Calculated properties

rev-vdW-DF2 run on HfSSe [P3m1] finished: volume per atom = 23.6 Å3/atom
DFT (PBEsol) run on TiTaC2 [P4/mmm, tetragonal], +1% [100] uniaxial strain finished: volume per atom = 10.5 Å3/atom
PET-MAD-S 1.6 (machine-learned potential) run on Co2AlBi [P21], -1% uniaxial strain along [010] finished: volume per atom = 14.7 Å3/atom
r²SCAN+rVV10 run on inverse perovskite Ca3SnO finished: volume per atom = 22.3 Å3/atom; vs measured: volume = 22.59 Å³/atom (diffraction)
PET-OMat-S (machine-learned potential) run on ZnCdSeTe [Pmm2, orthorhombic] finished: volume per atom = 29.7 Å3/atom
PET-OMat-S+D3(BJ) (machine-learned potential) run on WSSe [P-3m1, trigonal], biaxial ε∥ = -2.4%, (0001) plane finished: volume per atom = 18.1 Å3/atom
DFT (PBEsol) run on In4NAs3 [Amm2] finished: volume per atom = 24.6 Å3/atom
Stillinger-Weber (force field) run on Zn3S2Se [Cm, monoclinic], -2.4% [100] uniaxial strain finished: volume per atom = 20.8 Å3/atom
PET-OMat-S+D3(BJ) (machine-learned potential) run on SeS (selenium monosulfide) [P2, monoclinic], pressure: 4.5 GPa finished: volume per atom = 20.5 Å3/atom
DFT-LDA run on HfSnSi2O8 [I-4m2], -1% biaxial strain in the (001) plane finished: volume per atom = 10.4 Å3/atom
DFT (PBE) run on CaCd2As2 [P-3m1, trigonal], biaxial ε∥ = +3%, (0001) plane finished: volume per atom = 25.8 Å3/atom; vs measured: unstrained CaCd2As2 (P-3m1): volume = 23.99 Å³/atom (diffraction)
DFT-LDA run on Sr2HfZrO6 [P4/mmm, tetragonal] finished: volume per atom = 13.6 Å3/atom
PET-OMat-S (machine-learned potential) run on MgCdO2 [R-3m, rhombohedral] finished: volume per atom = 11.6 Å3/atom
GFN1-xTB (tight binding) run on In2PAs [P3m1, trigonal] finished: volume per atom = 27.2 Å3/atom
SCAN run on galena (lead sulfide) [Fm-3m, cubic], pressure: 4 GPa finished: volume per atom = 24.8 Å3/atom; vs measured: PbS (Fm-3m) at ambient pressure: volume = 25.86 Å³/atom (120 K, diffraction)
rev-vdW-DF2 run on LiSn2C4 [Amm2, orthorhombic] finished: volume per atom = 14.9 Å3/atom
MACE-MPA-0 (machine-learned potential) run on W2NbC3 [P-3m1, trigonal] finished: volume per atom = 10.8 Å3/atom
PET-OMAD-S (machine-learned potential) run on YTiZr2 [P3m1] finished: volume per atom = 22.7 Å3/atom
MACE-MPA-0 (machine-learned potential) run on ScAlN2 [R-3m], +0.5% biaxial strain in the (10-10) plane finished: volume per atom = 10.1 Å3/atom
DFT (PBE) run on Li2Fe2PAs [P4mm], spins alternating (100) planes finished: volume per atom = 14.0 Å3/atom
DFT (PBE) run on BaSrHfTiO6 [F-43m, cubic] finished: volume per atom = 13.6 Å3/atom
DFT (PBEsol) run on K4AgAuBi2 [C2/m], +1% biaxial strain in the (100) plane finished: volume per atom = 34.8 Å3/atom
DFT (PBEsol) run on Fe4CoNi3 [P4mm] finished: volume per atom = 10.8 Å3/atom
DFT (PBEsol) run on Ru3Si [Fm-3m, cubic] finished: volume per atom = 13.3 Å3/atom
rigid-ion Morse (force field) run on Sc2GeSiO7 [Cm, monoclinic], biaxial ε∥ = +0.8%, (010) plane finished: volume per atom = 12.2 Å3/atom
DFT (PBE) run on L12 Pt3Ga, +3% [001] uniaxial strain finished: volume per atom = 15.4 Å3/atom; vs measured: unstrained Pt3Ga (P4/mbm): volume = 14.76 Å³/atom (diffraction)
DFT (PBE) run on PtNiGeSi [P2_1/m, monoclinic], biaxial ε∥ = -1.5%, (100) plane finished: volume per atom = 14.4 Å3/atom
GFN1-xTB (tight binding) run on Co3NiSi8 [Cmmm, orthorhombic], pressure: 5 GPa finished: volume per atom = 13.5 Å3/atom
RPBE run on rock-salt LaP [Fm-3m], -1.2% biaxial strain in the (001) plane finished: volume per atom = 27.9 Å3/atom; vs measured: unstrained LaP (Fm-3m): volume = 27.18 Å³/atom (diffraction)
EAM (force field) run on Fe3Pt2Ni3 [Pmmm, orthorhombic], biaxial ε∥ = +1%, (010) plane finished: volume per atom = 11.7 Å3/atom
DFT (PBE) run on BC8 silicon finished: volume per atom = 18.5 Å3/atom; vs measured: volume = 18.26 Å³/atom (diffraction)
r2SCAN meta-GGA run on Sc2TaNbO8 [P2], P2 order with 75% unlike pairs finished: volume per atom = 11.7 Å3/atom